First-principles data

Calculations on D023 MnPd3 (+2% biaxial strain parallel to (100), zero out-of-plane strain) with r2SCAN yield a magnetic moment per atom of 1.26 Bohr magnetons per atom.
With LDA, we obtain for MnNi5Ga2 [I4/mmm] (remark: not the ground state) a magnetic moment per atom of 0.56 Bohr magnetons per atom.
With r2SCAN, we obtain for Fe3CuN [Pm-3m] a magnetic moment per atom of 1.60 Bohr magnetons per atom.
Calculations on BaOsF6 [R-3m] (under 5 GPa pressure) with HSE06 yield a magnetic moment per atom of 0.25 Bohr magnetons per atom.
Calculations on CrZrN2 [C2/m] (spins 120° spiral) with WC yield a magnetic moment per atom of 0.00 Bohr magnetons per atom.
With SOGGA, we obtain for MnCoGe [P63/mmc] (-1.5% axial strain in the [11-20] direction) a magnetic moment per atom of 0.95 Bohr magnetons per atom. As measured, unstrained MnCoGe (P63/mmc) has a net moment of 0.927 μB/atom.
Calculations on Co6N [P-31m] (in the ferromagnetic phase) with r2SCAN yield a magnetic moment per atom of 1.59 Bohr magnetons per atom.
Calculations on HfFe4Al8 [I4/mmm] (under 10 GPa pressure) with r2SCAN yield a magnetic moment per atom of 0.43 Bohr magnetons per atom.
With WC, we obtain for RbKMnF6 [F-43m] (moments aligned in the same direction) a magnetic moment per atom of 0.33 Bohr magnetons per atom.
Calculations on MnTe [I-4m2] with r2SCAN yield a magnetic moment per atom of 0.00 Bohr magnetons per atom.
With WC, we obtain for Ta2Co3NiSi4 [C222] (remark: doubtful: the smearing may have much effect on the result) a magnetic moment per atom of 0.00 Bohr magnetons per atom.
With PBEsol, we obtain for Ce2AgAuSi2 [P3m1] (-1.5% uniaxial strain along [1-100]) a magnetic moment per atom of 0.32 Bohr magnetons per atom.
With r2SCAN, we obtain for TaWMo2Co12 [P-6m2] a magnetic moment per atom of 0.32 Bohr magnetons per atom.
Calculations on MnFe8Pt2Pd [Amm2] (sheared by +2.25% between the [001] and [010] axes) with HSE06 (remark: not the ground state) yield a magnetic moment per atom of 2.48 Bohr magnetons per atom.
Calculations on CoNiInSb [Pmma] (-1.5% biaxial strain parallel to (100)) with LDA yield a magnetic moment per atom of 0.00 Bohr magnetons per atom.
With r2SCAN, we obtain for V5MnFe4 [P4/mmm] (remark: doubtful) a magnetic moment per atom of 0.34 Bohr magnetons per atom.
Calculations on KCrS2O8 [P-3] with HSE06 yield a magnetic moment per atom of 0.25 Bohr magnetons per atom. When it is measured, the saturation moment per atom is 0.25 μB (powder, 1.8 K, magnetisation against field).
With HSE06, we obtain for Fe2GaSi [P4/mmm] a magnetic moment per atom of 0.00 Bohr magnetons per atom.
With HSE06, we obtain for MnFe6Ge [P-6m2] (+3.6% uniaxial strain along [11-20], other dimensions held) a magnetic moment per atom of 2.68 Bohr magnetons per atom.
Calculations on FePd3Pt5 [Imm2] (in the ferromagnetic phase) with r2SCAN yield a magnetic moment per atom of 0.66 Bohr magnetons per atom.
With PBEsol, we obtain for FeAg2ZnO4 [P2/m] (moments aligned in the same direction) a magnetic moment per atom of 0.25 Bohr magnetons per atom.
With PBEsol, we obtain for cubic perovskite TlMnCl3 a magnetic moment per atom of 0.00 Bohr magnetons per atom.
With vdW-DF2, we obtain for Cr3MnSe8 [R-3m] (-4.5% biaxial strain in the (0001) plane, other dimensions held) a magnetic moment per atom of 0.81 Bohr magnetons per atom.
With rev-vdW-DF2+SOC, we obtain for dhcp Co [P63/mmc] a magnetic moment per atom of 1.57 Bohr magnetons per atom. In the lab, Co (fcc, Fm-3m) shows a saturation moment per atom of 1.7 μB (bulk phase value).